DFT results

| formula | symmetry | case | theory | volume [Å³/atom] | experiment |
|---|---|---|---|---|---|
| ScZrRuCo intermetallic | P4mm, No. 99 | - | PET-OMat-S (machine-learned potential) | 16.5 | - |
| sodium scandium oxide NaScO2 | I-42d, No. 122 | - | optB88-vdW | 15.3 | NaScO2 (R-3m): volume 11.77 Å³/atom (diffraction) |
| As4O7 | P-1 | - | DFT-PBEsol | 13.0 | - |
| lithium sodium gold oxide Li2NaAuO | P4/mmm, No. 123 | - | DFT-PBEsol | 14.4 | - |
| SrMgGaAl2 intermetallic | Imm2, No. 44 | - | SevenNet-l3i5 (machine-learned potential) | 23.1 | - |
| TaRh2Al intermetallic | I4/mmm, No. 139 | - | DFT-PBEsol | 14.5 | - |
| Ca5Se4Te | I4/m, No. 87 | - | B1WC | 26.6 | - |
| In5N2P2As | R3m, No. 160 | (0001) biaxial strain, ε = +1.6% | PET-MAD-S 1.6 (machine-learned potential) | 22.3 | - |